First-principles data

Within r2SCAN, hexagonal Hf3IrAl3Ge2 (P-62m, hexagonal) is found to have an ωp of 3.31 eV, a Fermi velocity vF (rms) of 3.59 ×10⁵ m/s, a ρ0 × λ of 19.0 ×10⁻¹⁶ Ω m², a minimum plasma energy ħω_p of 2.35 eV, a largest principal value of ωp of 3.69 eV and a ρλ along the most favorable axis of 16.2 ×10⁻¹⁶ Ω m².
hexagonal BiPt3O8 (P6_3mc, hexagonal) was studied in r2SCAN, where its ωp equals 1.60 eV, its Fermi velocity vF (rms) equals 2.57 ×10⁵ m/s, its ρ0 × λ equals 58.2 ×10⁻¹⁶ Ω m², its minimum plasma energy ħω_p equals 0.55 eV, its largest principal value of ωp equals 2.67 eV and its ρλ along the most favorable axis equals 22.3 ×10⁻¹⁶ Ω m².
Ba5SrGa4 (C2/m) was studied in r2SCAN, where its ωp equals 1.47 eV, its Fermi velocity vF (rms) equals 2.50 ×10⁵ m/s, its ρ0 × λ equals 61.7 ×10⁻¹⁶ Ω m², its minimum plasma energy ħω_p equals 0.89 eV, its largest principal value of ωp equals 2.05 eV and its ρλ along the most favorable axis equals 35.0 ×10⁻¹⁶ Ω m².
Mg14ZnBi (P-6m2) was studied in r2SCAN, where its ωp equals 4.81 eV, its Fermi velocity vF (rms) equals 7.34 ×10⁵ m/s, its ρ0 × λ equals 16.5 ×10⁻¹⁶ Ω m², its minimum plasma energy ħω_p equals 4.56 eV, its largest principal value of ωp equals 5.27 eV and its ρλ along the most favorable axis equals 14.4 ×10⁻¹⁶ Ω m².
Within r2SCAN, monoclinic ScPd6Sb2 (C2/m, monoclinic) is found to have an ωp of 4.02 eV, a Fermi velocity vF (rms) of 5.08 ×10⁵ m/s, a ρ0 × λ of 16.1 ×10⁻¹⁶ Ω m², a minimum plasma energy ħω_p of 3.73 eV, a largest principal value of ωp of 4.52 eV and a ρλ along the most favorable axis of 12.6 ×10⁻¹⁶ Ω m².
Within r2SCAN, tetragonal RbAu4Ga4 (I4/m, tetragonal) is found to have an ωp of 3.87 eV, a Fermi velocity vF (rms) of 8.55 ×10⁵ m/s, a ρ0 × λ of 29.0 ×10⁻¹⁶ Ω m², a minimum plasma energy ħω_p of 3.58 eV, a largest principal value of ωp of 4.40 eV and a ρλ along the most favorable axis of 23.5 ×10⁻¹⁶ Ω m².
Within r2SCAN, hcp zinc (P6_3/mmc, hexagonal) is found to have an ωp of 9.09 eV, a Fermi velocity vF (rms) of 15.6 ×10⁵ m/s, a ρ0 × λ of 9.77 ×10⁻¹⁶ Ω m², a minimum plasma energy ħω_p of 8.21 eV, a largest principal value of ωp of 10.63 eV and a ρλ along the most favorable axis of 7.53 ×10⁻¹⁶ Ω m². As measured, Zn (P63/mmc) has a plasma energy of 10 eV.
Within r2SCAN, tetragonal lithium iron arsenide (LiFeAs) (P4/nmm, tetragonal) is found to have an ωp of 0.78 eV, a Fermi velocity vF (rms) of 2.14 ×10⁵ m/s, a ρ0 × λ of 183 ×10⁻¹⁶ Ω m², a minimum plasma energy ħω_p of 0.59 eV, a largest principal value of ωp of 0.86 eV and a ρλ along the most favorable axis of 145 ×10⁻¹⁶ Ω m². When LiFeAs (P4/nmm) is measured, the plasma energy is 1.02 eV (single crystal, in the basal plane, reflectivity).
orthorhombic Sr2Bi3 (Immm, orthorhombic) was studied in r2SCAN+rVV10, where its ωp equals 4.44 eV, its Fermi velocity vF (rms) equals 7.61 ×10⁵ m/s, its ρ0 × λ equals 21.8 ×10⁻¹⁶ Ω m², its minimum plasma energy ħω_p equals 1.21 eV, its largest principal value of ωp equals 6.85 eV and its ρλ along the most favorable axis equals 9.98 ×10⁻¹⁶ Ω m².
monoclinic La4Ru2Pt (Cc, monoclinic) was studied in r2SCAN, where its ωp equals 1.49 eV, its Fermi velocity vF (rms) equals 1.97 ×10⁵ m/s, its ρ0 × λ equals 47.1 ×10⁻¹⁶ Ω m², its minimum plasma energy ħω_p equals 1.39 eV, its largest principal value of ωp equals 1.61 eV and its ρλ along the most favorable axis equals 40.9 ×10⁻¹⁶ Ω m².
La3SbPO (P21/m) was studied in r2SCAN+rVV10, where its ωp equals 2.13 eV, its Fermi velocity vF (rms) equals 3.46 ×10⁵ m/s, its ρ0 × λ equals 39.8 ×10⁻¹⁶ Ω m², its minimum plasma energy ħω_p equals 1.70 eV, its largest principal value of ωp equals 2.41 eV and its ρλ along the most favorable axis equals 31.3 ×10⁻¹⁶ Ω m².
tetragonal CeGa6 (P4/nbm, tetragonal) was studied in r2SCAN, where its ωp equals 3.47 eV, its Fermi velocity vF (rms) equals 7.46 ×10⁵ m/s, its ρ0 × λ equals 32.8 ×10⁻¹⁶ Ω m², its minimum plasma energy ħω_p equals 2.09 eV, its largest principal value of ωp equals 3.99 eV and its ρλ along the most favorable axis equals 25.9 ×10⁻¹⁶ Ω m².
Within r2SCAN, orthorhombic Y6Cu2In (Immm, orthorhombic) is found to have an ωp of 1.64 eV, a Fermi velocity vF (rms) of 1.91 ×10⁵ m/s, a ρ0 × λ of 38.0 ×10⁻¹⁶ Ω m², a minimum plasma energy ħω_p of 1.47 eV, a largest principal value of ωp of 1.79 eV and a ρλ along the most favorable axis of 31.5 ×10⁻¹⁶ Ω m².
Within r2SCAN, rhombohedral niobium gallium carbide (Nb2GaC) (R-3m, rhombohedral) is found to have an ωp of 4.90 eV, a Fermi velocity vF (rms) of 5.44 ×10⁵ m/s, a ρ0 × λ of 12.2 ×10⁻¹⁶ Ω m², a minimum plasma energy ħω_p of 4.83 eV, a largest principal value of ωp of 4.93 eV and a ρλ along the most favorable axis of 12.0 ×10⁻¹⁶ Ω m².
tetragonal TiPd6Au (P4/mmm, tetragonal) was studied in r2SCAN, where its ωp equals 4.37 eV, its Fermi velocity vF (rms) equals 4.09 ×10⁵ m/s, its ρ0 × λ equals 12.2 ×10⁻¹⁶ Ω m², its minimum plasma energy ħω_p equals 4.21 eV, its largest principal value of ωp equals 4.45 eV and its ρλ along the most favorable axis equals 12.1 ×10⁻¹⁶ Ω m².
Within r2SCAN, tetragonal Ni12GaAs3 (P4/mmm, tetragonal) is found to have an ωp of 2.68 eV, a Fermi velocity vF (rms) of 2.29 ×10⁵ m/s, a ρ0 × λ of 17.0 ×10⁻¹⁶ Ω m², a minimum plasma energy ħω_p of 2.06 eV, a largest principal value of ωp of 2.95 eV and a ρλ along the most favorable axis of 14.1 ×10⁻¹⁶ Ω m².
Within r2SCAN, orthorhombic ScNi5Si2 (Immm, orthorhombic) is found to have an ωp of 3.18 eV, a Fermi velocity vF (rms) of 3.12 ×10⁵ m/s, a ρ0 × λ of 17.4 ×10⁻¹⁶ Ω m², a minimum plasma energy ħω_p of 3.08 eV, a largest principal value of ωp of 3.34 eV and a ρλ along the most favorable axis of 13.3 ×10⁻¹⁶ Ω m².
NiPd8Ga2 (C2/m) was studied in r2SCAN, where its ωp equals 4.15 eV, its Fermi velocity vF (rms) equals 4.22 ×10⁵ m/s, its ρ0 × λ equals 14.6 ×10⁻¹⁶ Ω m², its minimum plasma energy ħω_p equals 3.72 eV, its largest principal value of ωp equals 4.68 eV and its ρλ along the most favorable axis equals 12.8 ×10⁻¹⁶ Ω m².
Within r2SCAN, hexagonal PrZn5 (P6/mmm, hexagonal) is found to have an ωp of 4.29 eV, a Fermi velocity vF (rms) of 6.05 ×10⁵ m/s, a ρ0 × λ of 17.4 ×10⁻¹⁶ Ω m², a minimum plasma energy ħω_p of 3.99 eV, a largest principal value of ωp of 4.83 eV and a ρλ along the most favorable axis of 14.5 ×10⁻¹⁶ Ω m².
Ba2Ir2Sn2N (C2/m) was studied in r2SCAN, where its ωp equals 3.72 eV, its Fermi velocity vF (rms) equals 4.95 ×10⁵ m/s, its ρ0 × λ equals 19.3 ×10⁻¹⁶ Ω m², its minimum plasma energy ħω_p equals 2.18 eV, its largest principal value of ωp equals 4.49 eV and its ρλ along the most favorable axis equals 14.8 ×10⁻¹⁶ Ω m².
tetragonal Ir2InSi2 (I4/mmm, tetragonal) was studied in r2SCAN, where its ωp equals 5.30 eV, its Fermi velocity vF (rms) equals 7.64 ×10⁵ m/s, its ρ0 × λ equals 14.3 ×10⁻¹⁶ Ω m², its minimum plasma energy ħω_p equals 3.47 eV, its largest principal value of ωp equals 6.01 eV and its ρλ along the most favorable axis equals 11.5 ×10⁻¹⁶ Ω m².
monoclinic Co4IrS8 (C2/m, monoclinic) was studied in r2SCAN, where its ωp equals 0.61 eV, its Fermi velocity vF (rms) equals 1.67 ×10⁵ m/s, its ρ0 × λ equals 265 ×10⁻¹⁶ Ω m², its minimum plasma energy ħω_p equals 0.56 eV, its largest principal value of ωp equals 0.65 eV and its ρλ along the most favorable axis equals 241 ×10⁻¹⁶ Ω m².
Within r2SCAN, rhombohedral SrAu4Ga2Sn (R-3m, rhombohedral) is found to have an ωp of 5.54 eV, a Fermi velocity vF (rms) of 9.76 ×10⁵ m/s, a ρ0 × λ of 16.3 ×10⁻¹⁶ Ω m², a minimum plasma energy ħω_p of 2.14 eV, a largest principal value of ωp of 6.61 eV and a ρλ along the most favorable axis of 11.7 ×10⁻¹⁶ Ω m².
Within r2SCAN, orthorhombic TaNbCu2Al2 (Amm2, orthorhombic) is found to have an ωp of 2.28 eV, a Fermi velocity vF (rms) of 2.49 ×10⁵ m/s, a ρ0 × λ of 27.7 ×10⁻¹⁶ Ω m², a minimum plasma energy ħω_p of 1.93 eV, a largest principal value of ωp of 2.84 eV and a ρλ along the most favorable axis of 19.6 ×10⁻¹⁶ Ω m².
orthorhombic Pt5Cu2Al (Pbam, orthorhombic) was studied in r2SCAN, where its ωp equals 3.94 eV, its Fermi velocity vF (rms) equals 3.90 ×10⁵ m/s, its ρ0 × λ equals 14.0 ×10⁻¹⁶ Ω m², its minimum plasma energy ħω_p equals 3.29 eV, its largest principal value of ωp equals 4.35 eV and its ρλ along the most favorable axis equals 11.6 ×10⁻¹⁶ Ω m².
Within r2SCAN, Mg3Ni9GeC2 (P-3m1) is found to have an ωp of 2.74 eV, a Fermi velocity vF (rms) of 3.80 ×10⁵ m/s, a ρ0 × λ of 26.8 ×10⁻¹⁶ Ω m², a minimum plasma energy ħω_p of 2.60 eV, a largest principal value of ωp of 2.80 eV and a ρλ along the most favorable axis of 25.1 ×10⁻¹⁶ Ω m².
Pt2Cu3Ga8 (Cmmm) was studied in r2SCAN, where its ωp equals 6.17 eV, its Fermi velocity vF (rms) equals 8.87 ×10⁵ m/s, its ρ0 × λ equals 12.2 ×10⁻¹⁶ Ω m², its minimum plasma energy ħω_p equals 5.47 eV, its largest principal value of ωp equals 6.80 eV and its ρλ along the most favorable axis equals 10.2 ×10⁻¹⁶ Ω m².
Within r2SCAN, YCuAl11 (C2/m) is found to have an ωp of 6.54 eV, a Fermi velocity vF (rms) of 7.84 ×10⁵ m/s, a ρ0 × λ of 9.67 ×10⁻¹⁶ Ω m², a minimum plasma energy ħω_p of 5.91 eV, a largest principal value of ωp of 7.22 eV and a ρλ along the most favorable axis of 8.15 ×10⁻¹⁶ Ω m².
tetragonal BaPdZnSn2 (P4/nmm, tetragonal) was studied in r2SCAN, where its ωp equals 4.61 eV, its Fermi velocity vF (rms) equals 7.02 ×10⁵ m/s, its ρ0 × λ equals 16.9 ×10⁻¹⁶ Ω m², its minimum plasma energy ħω_p equals 3.19 eV, its largest principal value of ωp equals 5.17 eV and its ρλ along the most favorable axis equals 13.3 ×10⁻¹⁶ Ω m².
Within r2SCAN, La2ZnScS5 (Cmc21) is found to have an ωp of 2.35 eV, a Fermi velocity vF (rms) of 4.91 ×10⁵ m/s, a ρ0 × λ of 45.4 ×10⁻¹⁶ Ω m², a minimum plasma energy ħω_p of 0.71 eV, a largest principal value of ωp of 3.16 eV and a ρλ along the most favorable axis of 26.2 ×10⁻¹⁶ Ω m².
tetragonal Ti2RuIn (P4/mmm, tetragonal) was studied in r2SCAN, where its ωp equals 3.30 eV, its Fermi velocity vF (rms) equals 2.87 ×10⁵ m/s, its ρ0 × λ equals 13.8 ×10⁻¹⁶ Ω m², its minimum plasma energy ħω_p equals 3.15 eV, its largest principal value of ωp equals 3.38 eV and its ρλ along the most favorable axis equals 13.2 ×10⁻¹⁶ Ω m².
tetragonal YV2Co2 (I4/mmm, tetragonal) was studied in r2SCAN, where its ωp equals 4.36 eV, its Fermi velocity vF (rms) equals 3.91 ×10⁵ m/s, its ρ0 × λ equals 10.5 ×10⁻¹⁶ Ω m², its minimum plasma energy ħω_p equals 4.01 eV, its largest principal value of ωp equals 4.52 eV and its ρλ along the most favorable axis equals 9.56 ×10⁻¹⁶ Ω m².